DFT results

Ho₄Au₁₆H (space group P4/m) (non-spin-polarized) was studied in r2SCAN meta-GGA, where its formation energy equals -0.58 eV/atom.
Within DFT (PBEsol), Fe₉Co₇ (space group Pm3̄m) is found to have a surface energy of the lowest termination of the easiest face of 2.67 J/m² and a work function of the lowest termination of the easiest face of 5.00 eV.
YVO4 (space group I41/amd) was studied in r2SCAN+rVV10, where its formation energy equals -3.33 eV/atom.
orthorhombic bismuth orthoniobate was studied in HSE06 hybrid DFT, where its calculated band gap equals 4.35 eV. Measurements on it find a band gap of 3.08 eV (powder, diffuse reflectance).
The (111) facet of ScB₄ (space group P4/mbm) was studied in r2SCAN+rVV10, where its work function equals 3.78 eV.
AgCd₂AlSe₄ (space group I4̄2m) was studied in HSE06 hybrid DFT, where its bulk modulus in HSE06 equals 52 GPa, its shear modulus in HSE06 equals 18 GPa and its Young's modulus in HSE06 equals 48 GPa.
Within r2SCAN meta-GGA, the (202̄1) facet of HfNi₆Si₄ (space group P6̄m2) (remark: on the NiSi side of (20−21), with the saddle 0.67 eV below the gas) is found to have a barrier to splitting gaseous NH3 in r2SCAN of 0.00 eV.
Bi₂₄PdTe₂₃Se₂₄ (space group P1) was studied in HSE06 hybrid DFT, where its calculated band gap equals 0.58 eV.
Within the study of a defect (r2SCAN, against HSE06's band edges), Naᵢ in CuHg₂AlS₄ (space group I4̄) is found to have a defect's formation energy in mid-gap, under the growth that favours it of 1.08 eV and an interstitial's formation energy in mid-gap, from its element of -0.87 eV.
The (111) facet of YRh₃C (space group Pm3̄m) was studied in r2SCAN meta-GGA, where its adsorption energy of whole H2 in r2SCAN equals -0.15 eV.
Within r2SCAN meta-GGA, the (001) facet of Ra₅Rh₁₄B₁₀ (space group Fmmm) is found to have a work function of 2.54 eV.
Within r2SCAN meta-GGA, the (213̄1) facet of In₃SnO₆ (space group R3̄) is found to have a surface energy of 0.64 J/m2.
V2Mo2O11 (space group Pnma) was studied in r2SCAN+U, where its magnetic moment equals 0.00 μB/atom.
Within r2SCAN meta-GGA, tristrontium diarsenate (space group R3̄m) is found to have an electronic permittivity by r2SCAN of 3.15.
The (221̄) facet of In₂SiTe₆ (space group C2/c) was studied in r2SCAN meta-GGA (remark: perhaps lowered by a distortion), where its surface energy equals 0.17 J/m2.
Sc3SnB (space group Pm-3m) was studied in r2SCAN meta-GGA, where its surface energy of the lowest termination of the easiest face equals 1.02 J/m² and its work function of the lowest termination of the easiest face equals 3.79 eV.